Q: What does HSE06@PBE give for bridgmanite (MgSiO3) (Pnma)?
A: The calculated E_gap is 7.83 eV.
As measured, MgSiO3 (enstatite, Pbca) has a band gap of 8.8 eV (300 K, normal-incidence specular reflectance).

Task: estimate the GLLB-SC result for chalcopyrite As2MgSi.
Answer: calculated E_gap 2.16 eV
As measured, it has a band gap of 1.83 eV.

Task: estimate the PBE0@PBE result for HfN8Si5 (I-4, no. 82).
Answer: calculated E_gap 5.50 eV

Task: estimate the HSE03 result for O6Si2Zr (C222, no. 21) (at 4 GPa).
Answer: calculated E_gap 6.48 eV